Within PBE, Hf1 Mg1 O3 [Cm, monoclinic] is found to have an electron effective mass m* of 1.59 mₑ.
Within HSE06, Ag2 S4 Sn1 Zn1 [I4̄2m, tetragonal] is found to have a calculated lowest direct band-gap energy E_dir of 1.206 eV.
Within r2SCAN, Ti2VWSi8 [C222] (-3% biaxial strain in the (001) plane) is found to have an electronic density of states near the Fermi level (within about 0.4 eV) of 0.324 states/eV per atom and an average in-plane stress (tensile positive) of -15.00 GPa.
Bi1 S2 Tl1 [R3̄m, rhombohedral] was studied in r2SCAN, where its unit-cell parameter a equals 4.120 Å, its c lattice constant equals 22.26 Å, its density equals 7.269 g/cm³ and its nearest-neighbor distance averaged over all atoms equals 2.936 Å. Measurements on Bi1 S2 Tl1 (R-3m) find a = 4.104, c = 21.872 Å (295 K, diffraction).
Ge1 S2 Sn1 [Pmn2₁, orthorhombic] (+3% shear strain between [001] and [010]) was studied in LDA (remark: doubtful: the k-points may have missed a band edge, or a crossing of bands), where its electron effective mass m* equals 0.24 mₑ.
Ag1 H8 Li3 N4 [I4̄, tetragonal] (-3% biaxial strain in the (001) plane) was studied in PBEsol (remark: doubtful), where its hole effective mass mh* harmonically averaged over directions equals 2.507 mₑ.
Within WC, WMoO6 [P21] (+0.8% biaxial strain in the (001) plane) is found to have a mean atomic volume of 13.8 A^3/atom.
An atomically thin sheet of Hf1 Se2 was studied in PBEsol (remark: without LO-TO splitting), where its ω_max(Γ) equals 227 1/cm.
Ti2SiGe [C2/m] was studied in PBE, where its electronic density of states near the Fermi level (within about 0.2 eV) equals 0.546 states/eV per atom.
Within PBE, Br5 K2 Na3 [I4/mmm, tetragonal] is found to have an electron effective mass m* of 0.35 mₑ.
Within r2SCAN, AgBa3N [P63/mmc] is found to have a density of 5.121 g/cm³, a nearest-neighbor distance averaged over all atoms of 2.913 Å, a unit-cell parameter a of 7.762 Å, a c lattice constant of 6.637 Å and an average distance from the Ag site to its 12 nearest neighbors of 3.986 Å.
Within HSE06, an atomically thin sheet of Mo1 Te2 is found to have a calculated lowest direct band-gap energy E_dir of 1.531 eV.
Hf₂SC MAX phase was studied in PBEsol, where its electronic density of states near the Fermi level (within about 0.2 eV) equals 0.172 states/eV per atom.
Co10B4CTe [I422] was studied in MACE-MPA-0 (machine-learned potential), where its ΔEf equals -0.07 eV per atom.
Co2 Cu7 Fe3 [P4̄m2, tetragonal] (at 4 GPa) was studied in RPBE, where its calculated electronic band gap equals 0.00 eV.
Co2 Ni1 Pt1 [C2/m, monoclinic] (+2.4% biaxial strain in the (001) plane) was studied in MACE-MPA-0 (machine-learned potential), where its energy relative to the unstrained structure equals 13.16 meV/atom and its average in-plane stress (tensile positive) equals 6.765 GPa.